First-principles data

Calculations on the (010) surface of SnGeO4 (P21/c) (9.9 Å film) with PBE yield an EA of 6.57 eV. With PBE+D3(BJ), we obtain for In2SeS (P-3m1) a softest optical mode frequency at q = 0 (negative if unstable) of 19.82 cm⁻¹. Calculations on the (0001) surface of C40 TaSi2 (P6422) (8.7 Å film) with PBEsol yield a nearest-neighbor distance averaged over all atoms of 2.577 Å, a slab thickness between the outermost nuclei of 6.717 Å and a shortest interatomic distance d_min of 2.529 Å. With PBE+D3(BJ), we obtain for the point defect V_Mo× in WMoO4 (P-6m2) (24-atom host supercell, chemical potentials taken from the elemental phases) a defect formation enthalpy ΔH_f of 6.03 eV. Calculations on the (001) surface of Hf2N2O (C2/c) (9.6 Å film) with SevenNet-l3i5 (machine-learned potential) yield a surface formation energy of 1.38 J/m^2. Calculations on the (100) surface of WMo3 (C2/m) (13.3 Å film) with r2SCAN yield a surface formation energy of 3.12 J/m^2. With r2SCANh, we obtain for the point defect Ge_i× in 2H-Ge (calculated in a cell of 48 atoms) (remark: doubtful) a total magnetic moment per cell of 2 μB. Calculations on SiGe2C5 (I-42m) with PBEsol yield a formation energy of 0.43 eV per atom. With HSE03, we obtain for TiGeSi2O8 (C2) a calculated bandgap energy of 6.00 eV. With HSE06@PBE, we obtain for the (11-20) surface of Pb2SSe (R3m) (4.2 Å film) an EA of 2.99 eV. Calculations on the (100) surface of Hf4CP4 (I4/mmm) (4.5 Å film) with PBEsol yield a surface formation energy of 0.89 J/m^2. Calculations on LiCuInGaO4 (P3m1) with MACE-MPA-0 (machine-learned potential) (remark: doubtful: the cell and its end members may not have kept one structure) yield a Cu2InGaO4–Li2InGaO4 mixing energy (P-3m1 endmembers as reference) of -5.988 meV atom⁻¹. With PBEsol, we obtain for SnSiO4 (I-4) a cell length a of 5.258 Å and a c of 7.736 Å. Calculations on the SiGe (11-20) surface (R3m) (H-capped slab of thickness 9.9 Å) with PBE yield an EA of 3.56 eV. Calculations on the (11-20) surface of SnCSi6 (R3m) (3.7 Å film) with PBEsol yield a VBM depth below vacuum of 4.74 eV. Calculations on CdHg3Te4 (P-43m) with PBE yield a D_calc of 6.920 g/cm^3, a nearest-neighbor distance averaged over all atoms of 2.875 Å, a cell length a of 6.648 Å, a mean Cd–neighbor distance (4 nearest neighbors) of 2.872 Å and a mean Hg–neighbor distance (4 nearest neighbors) of 2.881 Å. Calculations on TiAl2 (Cmmm) with EAM (force field) yield a volume per atom of 16.6 Å³/atom. As measured, TiAl2 (Cmmm) has a volume of 16.09 Å³/atom (diffraction). With PBE, we obtain for the point defect S_P in GaAlNP (P3m1) (on 1 of 9 sublattice sites) a calculated energy of the lowest unoccupied state relative to the highest occupied state of 0.000 eV. With PBE, we obtain for Nb2WMo (Cmm2) a cell length a of 3.225 Å, a b-axis lattice constant of 4.581 Å, a c of 9.144 Å, a D_calc of 11.44 g/cm^3, a nearest-neighbor distance averaged over all atoms of 2.748 Å and a shortest interatomic distance d_min of 2.703 Å. With PBEsol, we obtain for the (110) surface of SnGe (F-43m) (10.8 Å film, hydrogen-capped) a calculated bandgap energy of 0.46 eV. Calculations on the point defect H_i× in Si5C4Ge (Cm) (calculated in a cell of 30 atoms) with PBE+D3(BJ) yield a density of states within about 0.4 eV of the Fermi energy of 0.053 states/eV per atom. With PBE, we obtain for NbSSe (R3m) (remark: doubtful: it includes the strain energy of another functional's geometry) a formation energy of -0.90 eV per atom. With PBEsol, we obtain for Ga substituting for Al (site 1 of 2) in Li9Al4 (P-1) (1 in 8) a substitution energy of -0.45 eV. Calculations on the hexagonal FeSe (10-10) surface (d_slab = 9.9 Å) with CHGNet 0.3.0 (machine-learned potential) yield a surface formation energy of 0.34 J/m^2. With PET-OMAD-S (machine-learned potential), we obtain for the TaAsP (1 0 0) surface (C2/m) (d_slab = 12.1 Å) a surface formation energy of 1.64 J/m^2. Calculations on the LaAu2Si2 (1 0 0) surface (I4/mmm) (d_slab = 4.4 Å) with PW91 (remark: doubtful: it includes the strain energy of another functional's geometry) yield a surface formation energy of 1.01 J/m^2. With r2SCAN, we obtain for the point defect V_Ti× in TiSiO4 (Pnc2) (24-atom host supercell, chemical potentials taken from the elemental phases) (remark: doubtful: it includes the strain energy of another functional's geometry) a defect formation enthalpy ΔH_f of 15.21 eV. Calculations on a 2D sheet of In3AlGa2S3Se3 (Cm) (1-layer slab) with r2SCAN+D3(BJ)-ATM (remark: doubtful: it includes the strain energy of another functional's geometry) yield a formation energy of -0.68 eV per atom. Calculations on Ir with r2SCAN yield a density of states within about 0.4 eV of the Fermi energy of 0.912 states/eV per atom. With rev-vdW-DF2, we obtain for a neutral Hf vacancy in HfSnS4 (P-3m1) (24-atom cell, from the pure elements) a defect formation enthalpy ΔH_f of 9.07 eV. With PBE, we obtain for the AlN (1 1 0) surface (F-43m) (d_slab = 7.7 Å) (remark: doubtful: it includes the strain energy of another functional's geometry) a surface formation energy of 2.30 J/m^2. With PBE, we obtain for the point defect V_B× in AlB2P3 (Cmc2_1) (calculated in a cell of 72 atoms) a mean outward relaxation of the nearest neighbours around the defect of 0.002 Å and a maximum host-atom displacement Δr_max of 0.107 Å.